[r2SCAN meta-GGA] PbSn2Se3 in Immm, orthorhombic, biaxially strained by +1.5% in the (001) plane: volume per atom = 28.5 Å3/atom
[SevenNet-0 (machine-learned potential)] strontium iron niobate in C2/m, monoclinic (remark: not the ground state): volume per atom = 13.0 Å3/atom
[PET-OMat-S (machine-learned potential)] Rb2GeBr2I2 in I4/mmm, tetragonal, biaxially strained by +1% in the (001) plane: volume per atom = 42.1 Å3/atom
[DFT (PBEsol)] Ca4Ni4Pb in C2/m: volume per atom = 21.0 Å3/atom
[DFT (PBEsol)] WCo4NiSi9 in R3m, rhombohedral, uniaxial [1-100] strain of -2.4%: volume per atom = 12.8 Å3/atom
[PET-MAD-S 1.6 (machine-learned potential)] SnMgS2 in R-3m, rhombohedral, P = 1.5 GPa: volume per atom = 20.8 Å3/atom
[r2SCAN meta-GGA] Zn3S2Te in P63mc, hexagonal: volume per atom = 22.5 Å3/atom
[OFR2] InAuSb in F-43m, cubic: volume per atom = 24.7 Å3/atom
[vdW-DF3-opt1] NaCd2GaO4 in I-42m, tetragonal: volume per atom = 14.4 Å3/atom
[PET-OMAD-S (machine-learned potential)] SiTe2 in Pa-3: volume per atom = 25.5 Å3/atom
[DFT (PBEsol)] silicon disulfide in C2, monoclinic: volume per atom = 27.2 Å3/atom; vs measured: SiS2 (I-42d): volume = 21.34 Å³/atom (diffraction)
[DFT (PBEsol)] ilmenite-type zinc metasilicate, biaxially strained by -1% in the (10-10) plane: volume per atom = 8.9 Å3/atom; vs measured: unstrained ZnSiO3 (C2/c): volume = 11.05 Å³/atom (diffraction)
[r2SCAN meta-GGA] BaNiO2 in Cmcm, +2.4% biaxial strain in the (100) plane: volume per atom = 16.2 Å3/atom; vs measured: unstrained BaNiO2 (Cmcm): volume = 15.66 Å³/atom (diffraction)
[DFT (PBEsol)] CsVN2 in Fd-3m, cubic, uniaxial [110] strain of +0.5%: volume per atom = 17.8 Å3/atom
[DFT (PBEsol)] LiAcFeH6 in P3m1, trigonal: volume per atom = 9.6 Å3/atom
[PET-OMat-S (machine-learned potential)] CSi5 in R32, rhombohedral: volume per atom = 16.4 Å3/atom